DFT results

Experiment gives AgGaS2 (I-42d) a formation enthalpy of -302.8 kJ/mol (298 K, EMF). Within BEEF-vdW, tetragonal silver gallium sulfide is found to have a formation energy of -0.57 eV atom⁻¹.
When unstrained SeTa2 (P4/nmm) is measured, the volume is 18.67 Å³/atom (diffraction). SeTa2 in P4/nmm, #129 (ε_biax = +3% in the (001) plane) was studied in LDA, where its average volume per atom equals 18.6 Å3/atom.
Within SOGGA11, IrMgPtTi in F-43m, #216 is found to have a minimum optical phonon frequency ω_min at the Γ point (imaginary modes negative) of 98.40 1/cm.
Within r2SCAN, Al3GaPSb3 in Pm, #6 is found to have a bulk elastic modulus of 62 GPa.
Au3KRb2Sb2 in R-3m, #166 (external pressure of 2 GPa) was studied in HSE06, where its length of lattice vector a equals 6.306 angstrom, its unit-cell parameter c equals 21.57 angstrom, its theoretical density equals 7.005 g/cm^3, its avg. NN distance rNN equals 3.034 angstrom and its mean bond length between the Sb site and its 3 nearest neighbours equals 2.663 angstrom.
Within WC, As2Mg in Pna21, #33 is found to have an average volume per atom of 27.1 Å3/atom.
Within PET-OMat-S (machine-learned potential), ordered GeS0.8Se0.2 in C2/m, #12 is found to have an average volume per atom of 20.7 Å3/atom.
2H-vanadium diselenide was studied in r2SCAN+rVV10, where its length of lattice vector a equals 3.333 angstrom, its unit-cell parameter c equals 12.86 angstrom, its theoretical density equals 5.608 g/cm^3 and its avg. NN distance rNN equals 2.492 angstrom.
potassium hydrosulfide (KHS) in P21/m, #11 (ε_biax = +2.4% in the (001) plane) was studied in LDA (remark: doubtful: it relaxed to a cell whose proportions differ from the given one's by over 8%), where its calculated band-gap energy equals 3.06 eV.
Experiment gives AlP (zincblende, F-43m) a zone-centre TO phonon of 439.4 cm⁻¹ (single crystal). Within GFN1-xTB (tight binding), rock-salt AlP in Fm-3m (remark: without LO-TO splitting) is found to have a highest optical phonon frequency at Γ of 208 1/cm.
Ba6In2NO in Fm-3m, #225 was studied in PBEsol, where its average volume per atom equals 32.5 Å3/atom.
Within PBEsol, Cs3RbS2 in P-4m2 (at 0.5 GPa) is found to have an ε(0) of 6.8.